At the r2SCAN+U level, MnVAsO₆ (P3̄1c) shows a shear modulus of 63.3 GPa, a Young's modulus of 164 GPa, a Poisson ratio of 0.30, a density of 4.87 g/cm³, a hydrostatic bulk modulus of 124 GPa and a universal anisotropy index of 0.81.
According to r2SCAN+U, tungsten bronze-type K₂CeTa₅O₁₅ has a shear modulus of 106 GPa, a Young's modulus of 265 GPa, a Poisson ratio of 0.26, a density of 7.29 g/cm³, a hydrostatic bulk modulus of 181 GPa and a universal anisotropy index of 0.42.
At the DFT (r2SCAN) level, La₂YAlO (P4/mmm) shows a shear modulus of 42.1 GPa, a Young's modulus of 106 GPa, a Poisson ratio of 0.26, a density of 5.63 g/cm³, a hydrostatic bulk modulus of 73.7 GPa and a universal anisotropy index of 0.45.
According to DFT (r2SCAN), Ti₄Fe₅Ga (P4/mmm) has a shear modulus of 113 GPa, a Young's modulus of 278 GPa, a Poisson ratio of 0.24, a density of 7.17 g/cm³, a hydrostatic bulk modulus of 176 GPa and a universal anisotropy index of 0.20.
According to DFT (r2SCAN), YMnZn11 (C2/m) has a shear modulus of 57.9 GPa, a Young's modulus of 144 GPa, a Poisson ratio of 0.24, a density of 7.23 g/cm³, a hydrostatic bulk modulus of 92.1 GPa and a universal anisotropy index of 0.28.
At the r2SCAN+rVV10 level, FePd₂O₆ (P3̄1m) shows a shear modulus of 43.8 GPa, a Young's modulus of 110 GPa, a Poisson ratio of 0.26, a density of 6.07 g/cm³, a hydrostatic bulk modulus of 44.8 GPa and a universal anisotropy index of 8.1.
According to DFT (r2SCAN), Y₂CuAg₃ (P4mm) has a shear modulus of 26.6 GPa, a Young's modulus of 72.2 GPa, a Poisson ratio of 0.35, a density of 7.69 g/cm³, a hydrostatic bulk modulus of 81.9 GPa and a universal anisotropy index of 1.3.
At the r2SCAN+rVV10 level, NaCl-type SnSe shows a shear modulus of 32.9 GPa, a Young's modulus of 82.5 GPa, a Poisson ratio of 0.25, a density of 6.13 g/cm³, a hydrostatic bulk modulus of 56.1 GPa and a universal anisotropy index of 2.1. In the lab, SnSe (GeS-type orthorhombic (Phase I), Pnma) shows a bulk modulus of 39.8 GPa (powder, 300 K, EOS fit to synchrotron XRD P-V data). In the lab, SnSe (Pnma) shows a shear modulus of 9.7 GPa (ultrasonic pulse echo) and a density of 6.179 g/cm³. In the lab, SnSe (α, Pnma) shows a Young's modulus of 39 GPa and a Poisson's ratio of 0.22.